Within r2SCAN+rVV10, AlB₅N₄P₂ (space group P3m1, No. 156) is found to have an atomic volume of 12.1 Å^3/atom.
Within r²SCAN, Ti₂TaHfO₈ (space group Pmmm, No. 47) is found to have an atomic volume of 11.4 Å^3/atom.
YSiGeTaO₈ (space group I4̄m2, No. 119) was studied in SevenNet-0 (machine-learned potential), where its atomic volume equals 11.8 Å^3/atom.
Within GGA-PBEsol, Ca2AuN (space group Fm-3m) (at 10 GPa) is found to have an atomic volume of 16.6 Å^3/atom. When Ca2AuN (Cmcm) at ambient pressure is measured, the volume is 19.89 Å³/atom (diffraction).
NaSi (sodium silicide) (space group Fm3̄m, No. 225) was studied in vdW-DF-cx, where its atomic volume equals 25.3 Å^3/atom. When NaSi (C2/c) is measured, the volume is 24.23 Å³/atom (293 K, diffraction).
Within LDA, anatase TiO2 (space group I41/amd) (started as C2/c) is found to have an atomic volume of 11.0 Å^3/atom. In experiments on it, the volume is 11.37 Å³/atom (298 K, diffraction).
Within GGA-PBE, CuTi (space group P6̄m2, No. 187) is found to have an atomic volume of 14.4 Å^3/atom. In the lab, CuTi (P4/mmm) shows a volume of 14.08 Å³/atom (diffraction).
delta-niobium nitride was studied in MACE-MPA-0 (machine-learned potential), where its atomic volume equals 11.0 Å^3/atom. In experiments on it, the volume is 10.47 Å³/atom (diffraction).